DFT results

crystal, space group, case, theory, remark, result, lab value
ZnSiSb2, I-42d, "As substituting for Sb, 1 in 32", r2SCAN, -, cell length a 6.050 Å; c 11.91 Å; average distance from the dopant site to its 4 nearest neighbors 2.458 Å; volumetric strain based on volume per atom -0.727 %, -
γ-Nb4N3, I4/mmm, -, PBEsol, -, cell length a 4.361 Å; c 8.585 Å, "a = 4.382, c = 8.632 Å (tetragonal ordered)"
Rb-Sn-Bi compound RbSnBi, P63mc, -, r2SCAN, -, cell length a 4.578 Å; c 13.63 Å, -
ordered Ba0.5Ca0.5SnO3, Pmn21, -, r2SCAN, -, cell length a 8.077 Å; unit cell dimension b 5.786 Å; c 5.718 Å, -
Cd4Zn4S7Se, P3m1, -, r2SCAN, -, cell length a 3.992 Å; c 26.45 Å, -
CsKAs2P, Fmmm, "lead atom occupying an arsenic lattice site (Pb_As), substituted fraction x = 1/12", r2SCAN, -, cell length a 8.680 Å; unit cell dimension b 9.957 Å; c 16.53 Å; average distance from the dopant site to its 2 nearest neighbors 2.651 Å; volumetric strain based on volume per atom 1.824 %, -
VRu4Ge3, I4/mmm, -, r2SCAN, -, cell length a 4.239 Å; c 12.05 Å; density ρ 10.33 g/cm3; ⟨d_NN⟩ 2.578 Å; min. internuclear distance 2.569 Å, -
ordered PbS0.4Te0.6, R-3m, -, r2SCAN, -, cell length a 4.461 Å; c 54.53 Å, -
Ti3Sn, Pm-3m, -, r2SCAN, -, cell length a 4.158 Å, -
calcium gallium oxide (CaGa4O7), C2/c, "carbon atom occupying an oxygen lattice site (C_O) (site 2 of 4), with 7.14% carbon", HSE06, -, cell length a 13.05 Å; unit cell dimension b 9.346 Å; c 5.640 Å; average distance from the dopant site to its 2 nearest neighbors 1.927 Å; volumetric strain based on volume per atom 2.239 %, -
titanium niobium nitride (Ti2Nb4N3), Cm, "antimony atom occupying a niobium lattice site (Sb_Nb) (site 3 of 3), substituted fraction x = 1/12", r2SCAN, -, cell length a 5.319 Å; unit cell dimension b 9.141 Å; c 4.894 Å; average distance from the dopant site to its 3 nearest neighbors 2.472 Å; volumetric strain based on volume per atom 1.480 %, -
Ag-Cu-In compound Ag3CuIn, Pnma, -, r2SCAN, -, cell length a 6.841 Å; unit cell dimension b 3.119 Å; c 15.96 Å; density ρ 9.792 g/cm3; ⟨d_NN⟩ 2.692 Å; min. internuclear distance 2.458 Å, -
In4NPAs2, P-42m, "Ge substituting for As, 1 in 8", r2SCAN, -, cell length a 5.752 Å; c 5.831 Å; average distance from the dopant site to its 4 nearest neighbors 2.610 Å; volumetric strain based on volume per atom 0.193 %, -
hafnium iron telluride (Hf6FeTe2), P31m, "chlorine atom occupying a tellurium lattice site (Cl_Te), substituted fraction x = 1/6", r2SCAN, -, cell length a 7.698 Å; c 3.500 Å; average distance from the dopant site to its 9 nearest neighbors 2.932 Å; volumetric strain based on volume per atom -1.344 %, -
ordered W0.5Mo0.5Si0.5Ge1.5, Amm2, -, r2SCAN, -, cell length a 4.655 Å; unit cell dimension b 4.660 Å; c 8.094 Å, -
GaAl2AsSb2, P3m1, -, r2SCAN, -, cell length a 4.236 Å; c 20.94 Å, -
La6As2P3Se, P-1, "Sn substituting for As, 1 in 6", r2SCAN, -, cell length a 4.339 Å; unit cell dimension b 8.699 Å; c 9.711 Å; average distance from the dopant site to its 6 nearest neighbors 3.166 Å; volumetric strain based on volume per atom 1.211 %, -
Cu2HgSiS3Te, Cm, "antimony atom occupying a mercury lattice site (Sb_Hg), substituted fraction x = 1/4", r2SCAN, -, cell length a 8.024 Å; unit cell dimension b 8.153 Å; c 6.493 Å; average distance from the dopant site to its 4 nearest neighbors 2.772 Å; volumetric strain based on volume per atom 1.079 %, -
HfN (hafnium(III) nitride), P63/mmc, -, r2SCAN, -, cell length a 3.143 Å; c 5.429 Å, -
ordered GaAs0.25Sb0.75, Cm, -, HSE06, -, cell length a 14.77 Å; unit cell dimension b 8.527 Å; c 7.369 Å; lattice parameter β (conventional cell) 109.5 degrees, -
InAl4N2P3, R3m, "arsenic atom occupying a phosphorus lattice site (As_P) (site 2 of 3), with 16.7% arsenic", r2SCAN, -, cell length a 3.662 Å; c 45.09 Å; volumetric strain based on volume per atom 1.203 %, -
Pt-Al compound Pt2Al3, P-3m1, "iron atom occupying an aluminum lattice site (Fe_Al) (6-fold site), substituted fraction x = 1/18", r2SCAN, -, cell length a 4.209 Å; c 5.196 Å; average distance from the dopant site to its 6 nearest neighbors 2.582 Å; volumetric strain based on volume per atom 0.037 %, -
La-Y-Ga compound LaY3Ga4, P4/mmm, "aluminum atom occupying a gallium lattice site (Al_Ga), substituted fraction x = 1/16", r2SCAN, -, cell length a 5.130 Å; c 7.231 Å; average distance from the dopant site to its 14 nearest neighbors 3.351 Å; volumetric strain based on volume per atom 0.239 %, -
Zr-Ni-Al compound ZrNiAl, P-62m, "gold atom occupying a nickel lattice site (Au_Ni) (6-fold site), with 16.7% gold", r2SCAN, -, cell length a 6.639 Å; c 3.840 Å; average distance from the dopant site to its 6 nearest neighbors 2.604 Å; volumetric strain based on volume per atom 2.929 %, -
BaB2GeO6, R-3, -, r2SCAN, -, cell length a 4.852 Å; c 17.27 Å, -
calcium platinum oxide (Ca2PtO4), Pbam, "fluorine atom occupying an oxygen lattice site (F_O) (next to 2 Pt), substituted fraction x = 1/16", HSE06, -, cell length a 5.761 Å; unit cell dimension b 9.517 Å; c 3.244 Å; volumetric strain based on volume per atom 1.671 %, -
Rb2Ba3Cu2Sb2S10, P-1, "chlorine atom occupying a sulfur lattice site (Cl_S) (next to 1 Sb), substituted fraction x = 1/20", HSE06, -, cell length a 7.489 Å; unit cell dimension b 8.857 Å; c 9.339 Å; d_avg (doped site to nearest atom) 3.142 Å; volumetric strain based on volume per atom 0.567 %, -
Mo4MnB2Si, Fmmm, -, PBEsol, not the ground state, cell length a 8.300 Å; unit cell dimension b 8.300 Å; c 11.01 Å, -
ytterbium gold indium germanide (Yb3AuIn3Ge2), P-62m, -, r2SCAN, -, cell length a 7.343 Å; c 4.395 Å; density ρ 9.756 g/cm3; ⟨d_NN⟩ 2.898 Å; min. internuclear distance 2.806 Å, "a = 7.315, c = 4.421 Å (single crystal, single-crystal X-ray diffraction)"
scandium vanadium aluminum oxide (Sc2VAlO6), R3, "tin atom occupying a vanadium lattice site (Sn_V), substituted fraction x = 1/4", r2SCAN, -, cell length a 5.158 Å; c 13.68 Å; average distance from the dopant site to its 6 nearest neighbors 2.063 Å; volumetric strain based on volume per atom 1.883 %, -
TaW8, I4/mmm, -, r2SCAN, -, cell length a 9.558 Å; c 3.183 Å; density ρ 18.86 g/cm3; ⟨d_NN⟩ 2.739 Å; mean W–neighbor distance (8 nearest neighbors) 2.756 Å, -
Fe-Pt-Ni compound Fe4Pt4Ni5, P-1, -, PBEsol, -, cell length a 3.654 Å; unit cell dimension b 6.874 Å; c 6.875 Å, -